Simulation summary

formula	space group	system	functional	result	experiment
B11 TiCu	-	-	HSE06	atomic volume 14.2 Å^3/atom	volume 14.22 Å³/atom (diffraction)
CoPt7	I4/mmm	-0.8% biaxial strain in the (001) plane	PBEsol	strain perpendicular to the (001) plane 0.971 %	-
Ca3Ga3Sn2VO14	P321	-	BLYP	calculated minimum direct band gap 1.768 eV	-
Ca2MgCu4Ga3	P-4m2	-	rMS-RPBEl	DOS within ~0.2 eV of EF 0.433 states/eV per atom	-
Ir₃Co₂	I4/mmm	-	MS-B86bl	DOS within ~0.2 eV of EF 1.095 states/eV per atom; spin polarization ratio near the Fermi energy 2.39 %; largest single-site spin moment (m_max) 1.395 μB	-
NiCu₆	C2/m	uniaxial [010] strain of +1.5%, laterally clamped	r2SCAN	DOS within ~0.2 eV of EF 0.416 states/eV per atom; strain energy 2.046 meV/atom; uniaxial stress (tension positive) 3.744 GPa	-
TiW₆Al	P4/mmm	-	PBEsol+DMFT	highest long-lived on-site d-electron moment in the paramagnetic (PM) phase 0.086 μB; largest instantaneous d-shell magnetic moment 1.581 μB; quasiparticle mass enhancement 1.014	-
CrRh₃	Pm3̄m	uniaxial [111] strain of +3.6%, laterally clamped	PBEsol	calculated E_gap 0.00 eV	-